HfZrNiS4 [Cm] by GGA-PBEsol -> B_0 80 GPa
Ga3AlBP5 [R3m] by PET-MAD-S 1.6+D3(BJ) (machine-learned potential) -> B_0 94 GPa
CdSe (cadmium selenide) [Cmc2₁] by r²SCAN -> B_0 52 GPa; vs measured: CdSe (wurtzite, P63mc): bulk modulus = 53 GPa
Sc₂AgCu [Cmcm] by PET-OMat-S (machine-learned potential) -> B_0 80 GPa
IrRh5Si4 [C2/m] by GGA-PBEsol -> B_0 235 GPa
Ni2CuAl [I-4m2] by GGA-PBEsol -> B_0 186 GPa
ZrPd₃B [Pm3̄m] by GAM -> B_0 167 GPa
ZnTaVO₆ [P1] by MACE-MPA-0 (machine-learned potential) -> B_0 41 GPa
CsInSe2 [I-4m2] by MACE-MPA-0 (machine-learned potential) -> B_0 24 GPa
WHfSi₂ [P2₁/m] by GGA-PBEsol -> B_0 193 GPa
Ca₂Au₃Si [R3̄m] by PET-MAD-S 1.6 (machine-learned potential) -> B_0 76 GPa
Zn₃Se₂Te [Imm2] by LDA -> B_0 65 GPa
Ba2SrSeO6 [Fm-3m] by GGA-PBEsol -> B_0 116 GPa
MgYAu₂Ga₂ [P3̄m1] by GGA-PBEsol -> B_0 93 GPa
ZnSnSSe [P2/m] by PET-OMAD-S (machine-learned potential) -> B_0 66 GPa
Cd₄SSe₂Te [Amm2] by GGA-PBEsol -> B_0 50 GPa
ZnTi₂Mo [P4/mmm] by GGA-PBEsol -> B_0 144 GPa
MgY₂ScO [P4/mmm] by SevenNet-0 (machine-learned potential) -> B_0 80 GPa
Zr₃TaN [Pm3̄m] by r²SCAN -> B_0 162 GPa
HfZrGe₂ [P4/mmm] by GGA-PBEsol -> B_0 123 GPa
Hf2TaRu [P4/mmm] by SevenNet-l3i5 (machine-learned potential) -> B_0 145 GPa
AlB3Sb2As2 [Cm] by PET-OMat-S (machine-learned potential) -> B_0 87 GPa
NaCd₂InS₄ [I4̄2m] by GGA-PBEsol -> B_0 48 GPa
Sr₄PbTe₃Se₂ [Cm] by SevenNet-l3i5 (machine-learned potential) -> B_0 32 GPa